Computed values

We ran r2SCAN on Sr2CdPAs [P21/m] (remark: doubtful: a reported test of magnetic order or of stability may not show what is said of it) and found that its calculated bandgap is 1.10 eV.

We ran HSE06 on GaAlSb₂ [No. 11] and found that its calculated bandgap is 0.58 eV.

When B₃P₂Sb [No. 44] is calculated with MS-B86bl, the calculated bandgap is 0.71 eV.

We ran N12-SX on SrCa₅Se₆ [No. 12] and found that its calculated bandgap is 3.04 eV.

When SrCaO2 [P-4m2] is calculated with WC, the calculated bandgap is 2.46 eV.

We ran PBEsol on Cd₃HgSTe₃ [No. 156] (-1.5% [112̄0] uniaxial strain, lateral dimensions fixed) and found that its calculated bandgap is 0.00 eV.

We ran r2SCAN on CaSrSb₂As₂ [No. 6] and found that its calculated bandgap is 0.00 eV.

When InGa₃N₄ [No. 156] is calculated with HSE06, the calculated bandgap is 1.88 eV. When In0.25Ga0.75N (alloy, wurtzite, P63mc) is measured, the band gap is 2.71 eV (film, spectroscopic ellipsometry).